DFT results

When Al<sub>3</sub>P<sub>2</sub>As (P3m1, #156) (under uniaxial strain of -3.6% in the [0001] direction, other dimensions fixed) is calculated with GGA-PBE, the wavenumber of the lowest-lying optical phonon at the Brillouin zone centre (negative if imaginary) is 74.01 1/cm, the mean electronic dielectric constant ε<sub>∞</sub> is 8.478, the mean long-wavelength refractive index is 2.912 and the linear birefringence (e-ray index minus o-ray index) is -0.038.
We ran GGA-PBE on RuCo<sub>4</sub>Si<sub>10</sub> (R-3m, #166) and found that its electronic DOS in a window of about ±0.4 eV centered on the Fermi energy is 0.373 states/eV per atom.
We ran SCAN on K<sub>2</sub>CaC<sub>2</sub>O<sub>6</sub> (R-3m, #166) ((0001) biaxial strain, ε = -1.5%) and found that its effective mass of electrons is 0.77 m_0.
We ran PET-MAD-S 1.6+D3(BJ) (machine-learned potential) on ordered MoS<sub>0.5</sub>Se<sub>1.5</sub> (P-6m2, #187) ((0001) biaxial strain, ε = -1.5%) and found that its V/N is 19.4 Å³/atom.
In experiments on PtSe2 (1T, P-3m1), the band gap is 0.62 eV (film, bilayer, scanning tunneling spectroscopy). We ran LDA on 1T-platinum diselenide ((0001) biaxial strain, ε = +1.2%) and found that its calculated electronic band gap is 0.00 eV.
When CdZnO2 (P3m1) is calculated with MACE-MPA-0 (machine-learned potential), the V/N is 14.6 Å³/atom.
As measured, Mg0.25Zn0.75O (alloy, wurtzite, P63mc) has a band gap of 3.8 eV (film, 300 K, optical absorption). We ran HSE06 on ordered Mg<sub>0.25</sub>Zn<sub>0.75</sub>O (P3m1, #156) and found that its calculated lowest direct bandgap is 2.880 eV.
Measurements on CaF2 (Fm-3m) find a band gap of 12.0 eV. We ran HSE06@PBE on alpha-calcium fluoride and found that its calculated electronic band gap is 9.51 eV.
Experimentally, CsCdCl3 (Pm-3m) has a volume of 28.12 Å³/atom (diffraction). We ran PET-OMat-S (machine-learned potential) on cubic perovskite cesium cadmium chloride and found that its V/N is 30.3 Å³/atom.
Experimentally, WO3 (monoclinic, P21/c) has a formation enthalpy of -2.184 eV/atom (298 K). We ran GGA-PBEsol on α-tungsten trioxide (P4/nmm, #129) and found that its enthalpy of formation is -2.19 eV/atom.
We ran LDA (VWN) on chromium(II) bromide (C2/m, #12) (at 3 GPa) (remark: not the ground state) and found that its net magnetization is 1.33 μ_B/atom.
We ran PET-OMAD-S (machine-learned potential) on Na2LiF3 (P-3m1) (+1% biaxial strain in the (0001) plane) and found that its ΔE vs. the undeformed cell is 0.718 meV/atom and its half-trace of the in-plane stress tensor (compression negative) is 1.034 GPa.
When ScInGaN<sub>3</sub> (Imm2, #44) ((001) biaxial strain, ε = -1.2%) is calculated with optB88-vdW, the V/N is 14.1 Å³/atom.
When ordered Ge<sub>0.5</sub>Si<sub>0.5</sub>C (P3m1, #156) is calculated with r²SCAN, the enthalpy of formation is 0.63 eV/atom.
We ran GGA-PBEsol on ordered Cd<sub>0.25</sub>Mg<sub>0.75</sub>S (Amm2, #38) and found that its harmonic mean of the directional hole effective masses is 0.777 m_0.
We ran rSCAN on TiGeSi<sub>2</sub>O<sub>8</sub> (P3m1, #156) (at 10 GPa) and found that its V/N is 18.1 Å³/atom.